First-principles data

Calculations on the (001) surface of MnP-type NiSi (film thickness 11.2 Å) with optB88-vdW yield a calculated bandgap energy of 0.0 eV. Experimentally, bulk NiSi (Pnma) has a band gap of 0 eV (a metal, no gap).
Calculations on the (11-20) surface of CuMnSe2 in R-3m (film thickness 7.4 Å) with PBE yield a calculated bandgap energy of 0.0 eV.
With PBEsol+D3(BJ), we obtain for GeSiO4 in P21 a calculated bandgap energy of 3.7 eV.
Calculations on Th3Rh3AlGa2 in Amm2 with r²SCAN+rVV10 yield a calculated bandgap energy of 0.0 eV.